At the PBE level, CsBe2BO3F2 (space group No. 155) shows a calculated smallest valence-to-conduction band gap at the same k-point of 5.953 eV. As measured, it has an optical gap of 8.23 eV (UV absorption edge).

At the PBE level, Sn2CO6 (space group No. 21) (pressure: 3 GPa) shows a longest C–X distance (X = first-shell neighbor) of 1.389 Å and a volume change of -5.192 %.

At the rigid-ion Morse (force field) level, MgZn3O4 (space group R3m) (-1.5% biaxial strain in the (10-10) plane) shows a volume of 11.6 Å3/atom.

According to PBE, CaSrTi2O6 (space group No. 25) has a Voigt–Reuss–Hill shear modulus of 58.75 GPa, a Young's modulus (Voigt–Reuss–Hill average) of 147.4 GPa, a Poisson's ratio (Voigt–Reuss–Hill average) of 0.254, a longitudinal acoustic velocity (polycrystalline average) of 6.422 km/s and a speed of sound (shear waves, polycrystal) of 3.686 km/s.

At the r²SCAN level, CrTiCN (space group No. 160) ((0001) in-plane biaxial strain of -3%) (remark: doubtful) shows a magnetic moment of 0.56 μ_B/atom.

According to optB88-vdW, Cd2SeTe (space group P-4m2) (+1% biaxial strain in the (001) plane) has a volume of 33.3 Å3/atom.

At the PBE level, YIn3N4 (space group No. 166) shows a volume of 13.5 Å3/atom.

At the LDA level, B2NP (space group No. 160) (remark: doubtful: it includes the strain energy of another functional's geometry) shows a formation enthalpy of -0.45 eV per atom.